1. Zn₄RhCu [I4/mmm, no. 139]: PBEsol (remark: without LO-TO splitting) top zone-centre optical mode 294 1/cm
2. LaAg₄In [F4̄3m, no. 216]: PBEsol (remark: without LO-TO splitting) top zone-centre optical mode 227 1/cm
3. ZnYGaSn [Pmmm]: HSE06 (remark: doubtful: it includes the strain energy of another functional's geometry) formation energy per atom -0.5 eV per atom
4. Pb2Si3 [C2/m]: r2SCAN+rVV10 formation energy per atom 0.3 eV per atom
5. Pb₃Si₂Ge [Cm, no. 8]: HSE06 calculated electronic band gap 0.0 eV
6. cubic Sr2Si [Fm-3m]: PBE0 calculated min. direct gap 1.401 eV
7. MgZn3Se4 [P-43m]: r2SCAN orientation-averaged phonon thermal conductivity at 300 K 13.45 W m⁻¹ K⁻¹, mean phonon thermal conductivity κ_ph at 300 K, excluding phonon-isotope scattering 14.21 W m⁻¹ K⁻¹
8. Ga₃NPSb [P1, no. 1]: r2SCAN volume per atom 19 A^3/atom
9. TaAuNi₂ [I4/mmm, no. 139], lattice fixed to that of TaRhNi₂: HSE06 total magnetic moment per atom 0.1 μB/atom
10. Ni6SbAs [Cmmm]: PBEsol volume per atom 12 A^3/atom
11. TiGeSi [Fdd2, no. 43]: r2SCAN density ρ 5.524 g/cm3, mean nearest-neighbour (NN) spacing 2.576 Å, lattice constant a 4.908 Å, lattice parameter b 8.632 Å, c-axis lattice parameter 8.433 Å, average nearest-neighbor distance at the 10-coordinate Ti site 2.727 Å
12. ZrAgGa₂ [P4/mmm, no. 123], external pressure of 1.5 GPa: HISS average DOS within approximately ±0.2 eV of the Fermi level 0.254 states/eV per atom, mean Fermi velocity ⟨v_F⟩ 8.540 10⁵ m/s
13. MnFeInGa [Pmmm, no. 47], -3% (010) biaxial strain: LAK calculated electronic band gap 0.0 eV
14. Sc2InN3 [P-3m1]: rSCAN volume per atom 12 A^3/atom
15. NaIn₂I₃ [Immm, no. 71]: LDA (remark: without LO-TO splitting) top zone-centre optical mode 140 1/cm
16. Cd5Se4Te [I4/mmm]: PBEsol C33 112.5 GPa, C44 24.93 GPa, Poisson's ratio (Voigt–Reuss–Hill average) 0.308, polycrystalline longitudinal elastic wave velocity v_l 3.846 km s⁻¹, v_t (polycrystal) 2.026 km s⁻¹, elastic-constant Debye temperature T_D 236.2 K
17. ZrSn2S2Se4 [P3m1], -1.2% uniaxial strain along [0001]: HSEsol calculated min. direct gap 1.568 eV
18. Pb₅SSe₂Te₂ [R3m, no. 160]: PBEsol (remark: doubtful) direction-averaged hole mass m_h (harmonic mean) 0.113 m0
19. SiBr2Cl [C2/m], at 1.5 GPa: rVV10 (remark: without LO-TO splitting) top zone-centre optical mode 568 1/cm
20. wurtzite CdO: LDA volume per atom 16 A^3/atom; vs lab value: CdO (Fm-3m): volume 12.94 Å³/atom (diffraction)
21. MgZn₂Se₃ [Cmc2₁, no. 36]: SevenNet-l3i5 (machine-learned potential) Hill-averaged shear modulus G_H 17.97 GPa, VRH-averaged elastic modulus E 48.31 GPa, Poisson's ratio (Voigt–Reuss–Hill average) 0.344, polycrystalline longitudinal elastic wave velocity v_l 4.162 km s⁻¹, v_t (polycrystal) 2.028 km s⁻¹, elastic-constant Debye temperature T_D 232.5 K
22. Ni₃PtAl₈ [Pm3̄m, no. 221]: PBEsol volume per atom 15 A^3/atom
23. Cu₃VSe₃Te [R3m, no. 160]: r2SCAN formation energy per atom -0.5 eV per atom
24. ZnGa₂STeSe₂ [P1, no. 1]: HSE06 (remark: doubtful: it includes the strain energy of another functional's geometry) ΔE_mix vs. P1 ZnGa₂SSe₃ and P1 ZnGa₂STe₃ 7.419 meV per atom
25. zinc-blende BeSe [F-43m]: r2SCAN+D4 low-frequency dielectric constant 7
26. NaBO₂ [I4̄2d, no. 122]: MACE-MPA-0 (machine-learned potential) C44 115.5 GPa, Poisson's ratio (Voigt–Reuss–Hill average) 0.247, polycrystalline longitudinal elastic wave velocity v_l 9.451 km s⁻¹, v_t (polycrystal) 5.476 km s⁻¹, elastic-constant Debye temperature T_D 876.8 K
27. CdPbGeO4 [Pmc21], +0.8% biaxial strain in the (100) plane: PBEsol (remark: without LO-TO splitting) top zone-centre optical mode 496 1/cm
28. Ta₂PdAu₃ [P4mm, no. 99]: r2SCAN density ρ 17.38 g/cm3, mean nearest-neighbour (NN) spacing 2.799 Å, lattice constant a 3.421 Å, c-axis lattice parameter 8.643 Å, average nearest-neighbor distance at the 10-coordinate Ta site 2.832 Å
29. SrMgTi₂N₄ [P4mm, no. 99]: r2SCAN volume per atom 14 A^3/atom
30. Rb4OBrI [I4mm]: PBEsol electron band mass 0.35 m0
31. NbPt [P4/mmm]: PBEsol volume per atom 16 A^3/atom
32. Nb₆PtGa [Pm3̄, no. 200]: LDA average DOS within approximately ±0.2 eV of the Fermi level 1.467 states/eV per atom